orthorhombic indium(II) sulfide (Pnnm, no. 58)
functional: vdW-DF3-opt2
volume: 24 Å³/atom
measured: volume = 23.29 Å³/atom (diffraction)

Fe8Al (R-3)
functional: r²SCAN
volume: 12 Å³/atom

RuIr$_{3}$ (I4/mmm, no. 139)
functional: r²SCAN
volume: 14 Å³/atom

GaAlO$_{3}$ (Pna2$_{1}$, no. 33)
functional: r2SCAN+rVV10
volume: 10 Å³/atom